{"compound": "Al2SbZr5", "space_group": "Fmmm, no. 69", "system": "neutral Zr vacancy (14-fold site), 32 atoms per supercell, pure elements as reference", "method": "LAK", "remark": "doubtful: it includes the strain energy of another functional's geometry", "formation energy [eV]": 2.51}
{"compound": "ordered Sn0.375Si0.625", "space_group": "Fmm2, no. 42", "system": "As replacing Si (site 3 of 3), on 1 of 20 sublattice sites", "method": "PBEsol", "theoretical energy separation between the highest filled and lowest empty states [eV]": 0.000}
{"compound": "Rh3Ti", "space_group": "Pm-3m, no. 221", "system": "(111) face, 13.2-Å-thick slab", "method": "HSEsol", "theoretical band gap [eV]": 0.00, "measured": "bulk Rh3Ti (Pm-3m): band gap = 0 eV (a metal, no gap)"}
{"compound": "NaNi11Pt4", "space_group": "Amm2, no. 38", "system": "closely spaced dopants", "method": "r2SCAN", "D(E) averaged from about 0.4 eV below to about 0.4 eV above EF [states/eV per atom]": 1.010, "spin polarization near the Fermi level [%]": -69.13, "M_tot per cell [Bohr magnetons]": 20.75, "maximum local spin moment [Bohr magnetons]": 0.972, "pair interaction energy E_int (negative values indicate attraction) [eV]": -0.348}
{"compound": "Pt4AuSn", "space_group": "P21/m", "system": "Ag substituting for Pt (next to 1 Au, 10 Pt and 1 Sn), 1 in 16", "method": "r²SCAN+SOC", "remark": "doubtful: it includes the strain energy of another functional's geometry", "ΔE_sub [eV]": -0.01}
{"compound": "NbS6Se2W3", "space_group": "Imm2, no. 44", "method": "vdW-DF3-opt2", "remark": "doubtful", "D(E) averaged from about 0.4 eV below to about 0.4 eV above EF [states/eV per atom]": 0.278}
{"compound": "PtV2", "space_group": "Fmmm, no. 69", "method": "HSE06", "theoretical band gap [eV]": 0.00}
{"compound": "SrCaSn2Te4", "space_group": "P2/m", "system": "neutral Sn-on-Te antisite (next to 2 Ca, 3 Sn and 1 Sr), 32-atom cell", "method": "PBEsol", "remark": "doubtful", "M_tot per cell [Bohr magnetons]": 0.309, "maximum local spin moment [Bohr magnetons]": 0.049}
{"compound": "Al2As6Ga5Sb", "space_group": "Cm, no. 8", "system": "neutral antisite Ga on the Al sublattice (next to 4 As), 42 atoms per supercell, pure elements as reference", "method": "rev-vdW-DF2", "remark": "doubtful: it includes the strain energy of another functional's geometry", "formation energy [eV]": 0.45}
{"compound": "Ni2P2Sr", "space_group": "I4/mmm, no. 139", "system": "(100) face, 3.9-Å-thick slab", "method": "PBEsol+DMFT", "theoretical band gap [eV]": 0.00, "measured": "bulk Ni2P2Sr (Immm): band gap = 0 eV (a metal, no gap)"}
{"compound": "Al8PAs5Sb2", "space_group": "Cm", "system": "neutral Al vacancy (site 4 of 8), 32-atom cell, from the pure elements", "method": "AM05", "remark": "doubtful: it includes the strain energy of another functional's geometry", "formation energy [eV]": 2.85}
{"compound": "Br6Cs2Tc", "space_group": "Fm-3m, no. 225", "system": "(110) face, 11.1-Å-thick slab", "method": "PBEsol", "theoretical band gap [eV]": 0.00}
{"compound": "ordered MnAs0.5Sb0.5", "space_group": "P-6m2, no. 187", "system": "(11-20) face, 3.7-Å-thick slab", "method": "PBEsol+SOC", "net magnetic moment μ [Bohr magnetons per atom]": 1.65}
{"compound": "α-elemental tantalum", "method": "HSE06", "theoretical band gap [eV]": 0.00, "measured": "band gap = 0 eV (a metal, no gap)"}
{"compound": "CrCu11Pd4", "space_group": "Amm2, no. 38", "system": "closely spaced dopants", "method": "r2SCAN", "shortest Cr–Cr distance [Å]": 2.754}
{"compound": "AsGeSe", "system": "P replacing As in a sheet, on 1 of 12 sublattice sites", "method": "r2SCAN", "a-axis lattice constant [Å]": 3.842, "lattice parameter b [Å]": 6.915, "distance between the outermost atomic planes [Å]": 3.497, "mean dopant–neighbour distance over the 3 closest atoms [Å]": 2.365, "areal strain based on area per atom [%]": -0.489}